First-principles data

Compound  Symmetry  Case  Functional  Remark  Result  experiment
Zr2SeTe3  P-3m1  -  r²SCAN+D3(BJ)  -  average volume per atom 29.7 Å^3/atom  -
CsK2Au2  Cmc21  -  hybrid DFT (HSE06)  -  N(E) within ~0.2 eV of E_F 0.449 states/eV per atom  -
Ge2Bi2Se5  -  Br substituting for Se (next to 3 Bi) in a sheet, 5% Br  TASK  doubtful: the cells may differ in a second way, such as a distortion that only some of them made, so their differences needn't come from the stated change  computed widest DOS gap near the Fermi level E_F 1.222 eV  -
I10 Ru1 Y6  P-1  -  MS0  -  computed widest DOS gap near the Fermi level E_F 1.495 eV; computed gap between the highest occupied and lowest unoccupied levels 0.358 eV  -
Cd2 S1 Se1  I41/amd  -  DFT-PBEsol  -  N(E) within ~0.2 eV of E_F 0.231 states/eV per atom  -
Ni2 Si1  P-62m  substitutional Al on the Si site (AlSi) (11-fold site), 1 of 9 replaced  PBEsol+DMFT  -  maximum long-time d-shell magnetic moment in the paramagnetic phase 0.049 μB; max. instantaneous d moment 0.979 μB  -
SrRh2Sn2  Cmme  In substituting for Sn (5-fold site), 1 in 12  DFT-PBEsol  -  energy of substitution 0.62 eV  -
Rh2 Si1  Pnma  (100) face, slab thickness = 8.0 Å  DFT (r2SCAN)  -  N(E) within ~0.2 eV of E_F 0.671 states/eV per atom  -
As2 Ga1 In1  I-42d  (110) face, slab thickness = 8.3 Å  HSEsol  -  computed E_g 1.64 eV  Ga0.5In0.5As (alloy, F-43m): band gap 0.72 eV (polycrystal, 300 K, direct, n = 5e16 to 2.5e18 cm-3, photoconductivity)
Ag1 Ga1 Pd1 Pt1  P4mm  substitutional Sn on the Ga site (SnGa), 1 of 8 replaced  DFT (r2SCAN)  -  energy of substitution 1.06 eV  -
Ag8 Al3  C2/m  -  DFT (r2SCAN)  -  a-axis lattice constant 9.202 Å; lattice constant b 3.893 Å; c-axis length 10.57 Å  -
Ni4ZnAl  C2/m  (100) surface, 15.3 Å film  DFT (r2SCAN)  -  mean nearest-neighbour distance 2.434 Å; z_max − z_min of the slab's atomic positions 13.92 Å; minimum interatomic distance 2.368 Å  -
V3SnO8  P1  Cr substituting for V (site 3 of 3), 1 in 9  DFT (r2SCAN)  -  M_tot per cell 10 μB; largest on-site spin moment 2.456 μB  -
Hf3Si2  P4/mbm  -  DFT (r2SCAN)  -  N(E) within ~0.2 eV of E_F 0.625 states/eV per atom  -
Ag2 Zr1  I4/mmm  (100) face, slab thickness = 7.0 Å  DFT (r2SCAN)  -  N(E) within ~0.2 eV of E_F 0.937 states/eV per atom  -
As2 In2 Mg1  P63/mmc  -  r²SCAN+rVV10+SOC  doubtful: it includes the strain energy of another functional's geometry  formation energy per atom -0.40 eV per atom  -
CrSnO2  R-3m  neutral O vacancy, 28-atom cell  DFT-PBEsol  -  N(E) within ~0.4 eV of E_F 0.267 states/eV per atom; spin polarisation near the Fermi level 42.65 %; M_tot per cell 20.13 μB; largest on-site spin moment 2.514 μB  -
Ru2CoNi2Al5  P4/mmm  (110) surface, 6.2 Å film  DFT (r2SCAN)  -  work function φ 4.85 eV  -
Ga2 In1 Te4  I-42m  (101) face, slab thickness = 16.3 Å  r²SCAN+SOC  -  work function φ 5.18 eV  -
Ag2 Bi1 In4 Sb1 Te4  C222  -  DFT (r2SCAN)  -  computed E_g 0.00 eV  -
CdO  P63/mmc  -  MACE-MPA-0 (machine-learned potential)  -  average volume per atom 16.1 Å^3/atom  CdO (Fm-3m): volume 12.94 Å³/atom (diffraction)
Hf2Zr2S3Se5  P1  neutral Zr interstitial, 48-atom cell  r²SCAN+D3(BJ)  -  maximum host-atom displacement 0.189 Å  -
Ba2 Mg1 O6 Se1  Fm-3m  (110) face, slab thickness = 11.2 Å  DFT (LDA)  -  valence band maximum below the vacuum level 5.64 eV  -
Mo1 Nb3 S7 Se1  R3m  -  hybrid DFT (HSE06)  -  N(E) within ~0.4 eV of E_F 0.474 states/eV per atom  -